Calculated properties

BiSSbTe2 in R3m, #160, (0001) biaxial strain, ε = +2% by r2SCAN+D4 -> calculated band gap 0.83 eV
Au in Fm-3m, #225, under 4 GPa by PET-OMAD-S (machine-learned potential) -> volume 16.5 Å³/atom [measured: Au (Fm-3m) at ambient pressure: volume 16.96 Å³/atom (diffraction)]
anti-litharge CuI, -2% uniaxial deformation along [110] by PBE+D3(BJ) (remark: without LO-TO splitting) -> highest zone-center phonon 159 cm-1 [measured: unstrained CuI (zinc blende (gamma), F-43m): highest zone-centre phonon 133.3 cm⁻¹ (single crystal, 10 K, first-order Raman scattering)]
Cd2Se3Zn in I-4m2, #119 by Stillinger-Weber (force field) -> volume 25.9 Å³/atom
BaCs2I6Sn in P4/m, #83, (001) biaxial strain, ε = -1% by PBEsol -> volume 49.0 Å³/atom
Se in Pm-3m, #221 by r2SCAN -> bulk modulus 77 GPa [measured: Se (P3121): bulk modulus 8.3 GPa (298 K)]
Co7Pd3 in P3m1, #156, +0.5% uniaxial deformation along [1-100] by MEAM (force field) -> energy relative to the unstrained cell 0.214 meV/atom, uniaxial stress, positive in tension 1.108 GPa
DyNbS4 in I-4m2, #119 by PBEsol -> density 4.515 g/cm³, mean distance to the nearest neighbour 2.454 Å, lattice constant a 5.015 Å, lattice constant c 11.22 Å, mean distance from the Dy site to its 6 nearest neighbours 2.599 Å
GeSi14Sn in P-42m, #111, (001) biaxial strain, ε = +1.6% by HSE06@PBE -> calculated band gap 0.76 eV
GaAl4As5 in R3m by LDA (remark: doubtful: it includes the strain energy of another functional's geometry) -> formation energy -0.46 eV/atom
rutile O2Ru, (001) biaxial strain, ε = -1.2% by r2SCAN -> density of states within about 0.2 eV of the Fermi level 0.464 states/eV per atom
CCsNS in Pnma, #62, +1% biaxial (001) strain at constant perpendicular cell length by PBEsol -> energy relative to the unstrained cell 0.225 meV/atom, mean in-plane stress, positive in tension 0.257 GPa
Co5Pd in R32, #155, -3% uniaxial deformation along [1-100] by EAM (force field) -> volume 11.7 Å³/atom
AuHgP2Pb in Cm, #8 by PBEsol -> density of states within about 0.2 eV of the Fermi level 0.344 states/eV per atom
Si8TaW3 in Pmmm, #47 by SevenNet-l3i5 (machine-learned potential) -> formation energy -0.38 eV/atom
BrCl3Mg2 in P3m1, #156 by r2SCAN+D3(BJ) -> volume 23.0 Å³/atom